Calculated properties

When Er4FeGa12 (Im-3m) is measured, the volume is 17.88 Å³/atom (298 K, diffraction). We ran DFT (PBE) on Er4FeGa12 (space group Im-3m) and found that its volume per atom is 18 Å³ per atom.
We ran DFT (PBE) on ordered Na₀.₅Li₀.₅S (space group P6₃/mmc) and found that its crystal density is 1.998 g/cm³ and its average distance from each atom to its closest neighbor is 2.489 Å.
When ScBi2FeO6 (space group R3) is calculated with DFT (PBEsol) (remark: not the ground state; without LO-TO splitting), the highest-frequency Γ mode without LO–TO splitting is 633 cm^-1.
When a 2D sheet of niobium oxydiiodide is calculated with hybrid DFT (HSE06), the theoretical E_gap is 1.9 eV.